First-principles data

[HSE06] cubic perovskite BaZrO3, Si replacing O (SiO), dopant: Si, 8.33% (remark: doubtful): theoretical maximum gap around the Fermi energy = 1.317 eV; vs experiment: undoped BaZrO3 (Pm-3m): band gap = 4.97 eV (powder, 295 K, diffuse reflectance)
[r2SCAN+rVV10] SnGeO3 (P21/c): heat of formation = -1.6 eV/atom